First-principles data

- HfB2O5 (space group #14): HSE06+D3 formation energy from the elements -3.0 eV atom⁻¹
- Li2In2SiS6 (space group Cc): optB88-vdW mean atomic volume 22 A^3/atom; vs experiment: volume = 21.87 Å³/atom (296 K, diffraction)
- KAl3(SO4)2(OH)6 (space group #166): RPBE compression modulus 36 GPa
- theta-Fe4Al13: HSE formation energy from the elements -0.1 eV atom⁻¹
- SrCu2O2 (space group #141): HSEsol lattice constant a 5.407 angstrom, length of lattice vector c 9.728 angstrom; vs experiment: a = 5.48, c = 9.82 Å
- delta-Y2S3, at the r2SCAN geometry: an optimally tuned hybrid with spin-orbit coupling calculated band gap Eg 2.9 eV; vs experiment: band gap = 2.58 eV (monoclinic)
- Ti3AlC2 (space group #194): rVV10 (remark: the same as without the splitting, since it is a metal in rVV10) highest zone-center phonon frequency with LO-TO splitting 644 cm^-1
- BaV2O5(SeO3) (space group #62): LDA formation energy from the elements -2.4 eV atom⁻¹